DFT results

| Compound | Space group | Case | Method | Remark | Result | experiment |
|---|---|---|---|---|---|---|
| intermetallic LaAl3 | R-3m, no. 166 | - | vdW-DF2 | - | formation enthalpy -0.41 eV per atom | LaAl3 (P63/mmc): formation enthalpy = -176 kJ/mol (powder, direct calorimetry) |
| intermetallic Pd2Tl3 | P-3m1, no. 164 | - | TM | - | calculated bandgap 0.00 eV | - |
| tantalum rhodium boride TaRh2B4 | Immm, no. 71 | +0.75% strain applied along the [001] axis | SevenNet-0 (machine-learned potential) | doubtful: it relaxed to a cell whose proportions differ from the given one's by over 8%; without LO-TO splitting | highest optical phonon frequency at Γ 611 cm⁻¹ | - |
| RuCo3Ni2 | P3m1 | - | vdW-DF-cx | - | electronic density of states near the Fermi level (within about 0.2 eV) 1.193 states/eV per atom; spin polarisation near the Fermi level -48.98 %; largest on-site spin moment 1.643 Bohr magnetons | - |
| hafnium molybdenum tin sulfide HfMoSn2S8 | C2/m, no. 12 | - | HSE06 | without LO-TO splitting | highest optical phonon frequency at Γ 343 cm⁻¹ | - |
| ScRhCu4 | F-43m | on the lattice of TiRhCu4 | HISS | - | calculated bandgap 0.00 eV | - |
| cesium strontium lead selenide Cs2SrPb2Se4 | C2/m, no. 12 | ε_biax = -1.5% in the (001) plane | r²SCAN | without LO-TO splitting | highest optical phonon frequency at Γ 179 cm⁻¹ | - |
| ScTlTe2 | R-3m | - | PET-OMat-S (machine-learned potential) | - | frequency of the highest optical mode at Γ in the computed cell 228.6 cm⁻¹ | - |
| In2Al2NP3 | Pmm2 | +3% uniaxial strain along [010] | HSE06 | - | wavenumber of the lowest-lying optical phonon at the Brillouin zone centre (negative if imaginary) 73.82 cm⁻¹ | - |
| intermetallic TaWIr6 | P-6m2, no. 187 | - | HSE06 | - | cell volume per atom 14.4 A^3/atom | - |
| Cd4ZnSeTe4 | I-4m2, no. 119 | ε_biax = -2.25% in the (001) plane | r²SCAN | without LO-TO splitting | highest optical phonon frequency at Γ 190 cm⁻¹ | - |
| Ga4B2N4AsP | Cm | - | GGA-PBEsol | - | cell volume per atom 11.8 A^3/atom | - |
| tungsten molybdenum selenide WMo3Se8 | P-6m2, no. 187 | -0.75% strain applied along the [11-20] axis | r²SCAN+D3(BJ) | - | E(ε) − E(0) 0.659 meV/atom; uniaxial stress σ (positive in tension) -1.385 GPa | - |
| L10 NiFe | - | -1.5% strain applied along the [100] axis | optPBE-vdW | - | cell volume per atom 11.3 A^3/atom | unstrained NiFe (P4/mmm): volume = 11.49 Å³/atom (diffraction) |
| Rb3CrO3F3 | R3, no. 146 | - | HSE06 | - | formation enthalpy -2.15 eV per atom | - |
| strontium barium sulfide Sr3BaS4 | Pm-3m, no. 221 | - | rev-vdW-DF2 | - | c44 24.50 GPa; ν (Hill average) 0.229; polycrystalline longitudinal elastic wave velocity v_l 4.961 km/s; v_t (polycrystal) 2.943 km/s; Debye characteristic temperature from elastic data 315.0 K | - |